GGA-PBE predicts that YSc$_2$GaN$_4$ [#99] (remark: without LO-TO splitting) has a top zone-centre optical mode of 597 1/cm.
SevenNet-0 (machine-learned potential) predicts that YbMg$_2$Bi$_2$ [#164] (+2.4% biaxial strain in the (0001) plane, other dimensions held) (remark: without LO-TO splitting) has a top zone-centre optical mode of 169 1/cm.
r²SCAN predicts that rutile stannic oxide (+1% biaxial strain in the (110) plane) (remark: without LO-TO splitting) has a top zone-centre optical mode of 747 1/cm. Experiment gives unstrained SnO2 (rutile, P42/mnm) a highest zone-centre phonon of 776 cm⁻¹ (B2g Raman).
AM05 predicts that Li$_2$SnBr$_4$Cl$_2$ [#139] (remark: without LO-TO splitting) has a top zone-centre optical mode of 309 1/cm.
r²SCAN gives nickeline (nickel arsenide) [#194] (-2.4% biaxial strain in the (0001) plane) (remark: without LO-TO splitting) a top zone-centre optical mode of 261 1/cm.
GGA-PBEsol predicts that willemite-II silicon nitride (+2% uniaxial strain along [111]) (remark: without LO-TO splitting) has a top zone-centre optical mode of 911 1/cm. In the lab, unstrained Si3N4 (P63/m) shows a highest zone-centre phonon of 1047 cm⁻¹ (Raman).
GGA-PBE gives ordered AlAs$_{0.75}$Sb$_{0.25}$ [#160] (at 8 GPa) (remark: without LO-TO splitting) a top zone-centre optical mode of 413 1/cm.
GGA-PBE predicts that Sr2TlAsI2 [P-6m2] (+2.25% biaxial strain in the (0001) plane, other dimensions held) (remark: without LO-TO splitting) has a top zone-centre optical mode of 157 1/cm.
PET-MAD-S 1.6 (machine-learned potential) predicts that Na$_2$TiWO$_6$ [#123] (remark: without LO-TO splitting) has a top zone-centre optical mode of 837 1/cm.
PET-OMat-S (machine-learned potential) gives MnFe$_2$Ni$_9$ [#164] (remark: without LO-TO splitting) a top zone-centre optical mode of 292 1/cm.
GGA-PBE gives Al4P3N [P-43m] (remark: without LO-TO splitting) a top zone-centre optical mode of 499 1/cm.
SevenNet-l3i5 (machine-learned potential) predicts that manganese aluminum [#221] (remark: without LO-TO splitting) has a top zone-centre optical mode of 305 1/cm.